{"compound": "InAl2N3", "system": "(11-20) film, about 10 Å thick (on the ordered crystal's own axes)", "method": "r²SCAN", "theoretical E_gap [eV]": 1.50}
{"compound": "(0001)-oriented hexagonal close-packed Li surface", "system": "5.0 Å thick film", "method": "r²SCAN", "theoretical E_gap [eV]": 0.00, "measured": "bulk Li (bcc, Im-3m): band gap = 0 eV (a metal, no gap)"}
{"compound": "(100)-oriented orthorhombic ordered CdSe₀.₅S₀.₅ surface", "space_group": "No. 31", "system": "4.3 Å thick film", "method": "GGA-PBE", "theoretical E_gap [eV]": 2.00}
{"compound": "3R-GaSe", "system": "two-dimensional structure, 3 monolayers", "method": "rev-vdW-DF2", "theoretical E_gap [eV]": 1.13, "measured": "GaSe (R3m): band gap = 3.5 eV (film, doped, 1 layer, 77 K, Scanning tunnelling spectroscopy)"}
{"compound": "(001)-oriented ClNa surface", "system": "8.4 Å thick film", "method": "SCAN", "theoretical E_gap [eV]": 5.89, "measured": "bulk ClNa (ClNa structure, Fm-3m): band gap = 8.5 eV (approximate value)"}
{"compound": "(100)-oriented orthorhombic ordered W₀.₅Mo₁.₅N surface", "space_group": "No. 44", "system": "4.2 Å thick film", "method": "GGA-PBEsol", "theoretical E_gap [eV]": 0.00}
{"compound": "(010)-oriented orthorhombic Na₂S surface", "space_group": "No. 62", "system": "4.3 Å thick film", "method": "GGA-PBE", "theoretical E_gap [eV]": 1.64}
{"compound": "IrNiSi2", "space_group": "Pmn21", "system": "(100) surface, 3.5 Å film", "method": "LDA", "theoretical E_gap [eV]": 0.00}
{"compound": "(100)-oriented tetragonal OSZr surface", "space_group": "No. 129", "system": "10.7 Å thick film", "method": "PBE0", "theoretical E_gap [eV]": 3.11}
{"compound": "(100)-oriented tetragonal Li₂MgO₄Zr surface", "space_group": "No. 119", "system": "6.3 Å thick film", "method": "HSE", "theoretical E_gap [eV]": 4.51}
{"compound": "TaWS4", "system": "sheet", "method": "LDA+SOC", "theoretical E_gap [eV]": 0.00}
{"compound": "beta-MgCl2", "space_group": "P-3m1", "system": "sheet, 1 layer", "method": "HSE06@PBE", "theoretical E_gap [eV]": 7.44, "measured": "bulk MgCl2 (R-3m): band gap = 9.2 eV"}
{"compound": "(112̄0)-oriented trigonal AlAuTe₂ surface", "space_group": "No. 156", "system": "4.4 Å thick film", "method": "GGA-PBEsol", "theoretical E_gap [eV]": 1.84}
{"compound": "ZrTi4N5", "space_group": "Immm", "system": "(001) surface, 15.2 Å film", "method": "optB88-vdW", "theoretical E_gap [eV]": 0.00}
{"compound": "LaYSb2", "space_group": "R-3m", "system": "(11-20) surface, 9.0 Å film", "method": "GGA-PBE", "theoretical E_gap [eV]": 0.00}
{"compound": "(100)-oriented orthorhombic HfO₄Sn surface", "space_group": "No. 65", "system": "6.7 Å thick film", "method": "HSE06@PBE", "theoretical E_gap [eV]": 3.51}